| Compound | Space group | Case | Theory | Calculated min. direct gap [eV] | measured |
|---|---|---|---|---|---|
| rock-salt MgSe | Fm-3m | - | GW (G₀W₀@PBE) | 3.931 | MgSe (zinc blende, F-43m): band gap 4.05 eV (300 K) |
| B3 ZnO | - | - | PBE+D3 | 0.636 | band gap 3.27 eV (zinc blende) |
| trigonal YAlN2 | P3m1, No. 156 | ε_biax = +3% in the (0001) plane | GW (G₀W₀@PBE) | 2.701 | - |
| cubic BN | F-43m, No. 216 | ε_biax = -0.5% in the (001) plane | LDA | 8.710 | BN (hexagonal (h-BN), P63/mmc): smallest direct gap 6.4 eV (film, 300 K, photocurrent spectroscopy) |
| wurtzite CdTe | - | at 6 gigapascals | r2SCAN | 1.577 | CdTe (P63mc): band gap 1.47 eV (film, UV-Vis absorption) |
| rock salt KBr | - | at 1.5 gigapascals | HSE06@PBE | 5.821 | KBr (Fm-3m) at ambient pressure: band gap 7.4 eV |
| 3C-GaP | - | ε_biax = -3% in the (111) plane, all other strains zero | PBE+D4 | 2.201 | unstrained GaP (zincblende, F-43m): smallest direct gap 2.89 eV (0 K) |
| Cu2O | Pn-3m | +1.5% uniaxial strain along [001], other dimensions held | HSE03 | 1.770 | unstrained Cu2O (Pn-3m): band gap 2.1 eV (298 K) |
| trigonal CaZn2P2 | P-3m1, No. 164 | at 10 gigapascals | HSE06@PBE | 2.169 | - |
| fluorite-type SrCl2 | - | ε_biax = +1% in the (110) plane | PBE0@PBE | 7.610 | unstrained SrCl2 (Fm-3m): band gap 7.5 eV (Cl K and L2) |
| rhombohedral ordered Sc0.5Ga0.5N | R-3m, No. 166 | - | WC | 2.839 | - |
| alpha-MgH2 | P42/mnm, No. 136 | uniaxial [110] strain of -0.5% | PBE | 4.581 | - |
| tetragonal ordered Sc0.5Al0.5N | P4/mmm, No. 123 | uniaxial [110] strain of +1.2% | B3LYP | 2.292 | - |
| cubic GaSb | - | at 2 gigapascals | PBE+D3(BJ) | 0.259 | GaSb (zincblende, F-43m) at ambient pressure: band gap 0.81 eV (4 K) |
| rhombohedral CaCN2 | R-3m, No. 166 | ε_biax = -0.8% in the (0001) plane | PBE | 4.289 | - |
| MgZn2O3 | P3m1 | +1.5% uniaxial strain along [0001] | PBE0 | 3.654 | MgZn2O3 (alloy, P63mc): band gap 3.99 eV (film, optical transmission) |
| 2H-InAs | - | - | HSE06 | 0.501 | InAs (wurtzite, P63mc): band gap 0.44 eV (nanostructure, 300 K, polarized photocurrent spectroscopy) |
| Ba2NH | R-3m | -1% biaxial strain in the (0001) plane | HSE06@PBE | 2.307 | - |
| SrMg2As2 | P-3m1 | - | GW (G₀W₀@PBE) | 2.399 | - |
| cubic InB3N4 | P-43m, No. 215 | ε_biax = +0.75% in the (001) plane | HSE06@PBE | 4.545 | - |
| rock salt MgS | Fm-3m, No. 225 | - | PBE0 | 5.665 | - |
| trigonal Rb2Sb2Al2O7 | P-3m1, No. 164 | - | HSE06 | 4.790 | - |
| half-Heusler TiCoSb | - | - | GW (G₀W₀@PBE) | 1.875 | - |
| anatase TiO2 | I41/amd | +4.5% biaxial strain in the (110) plane, other dimensions held | GFN1-xTB (tight binding) | 1.756 | unstrained TiO2 (anatase, I41/amd): smallest direct gap 3.98 eV (experiment quoted from earlier work) |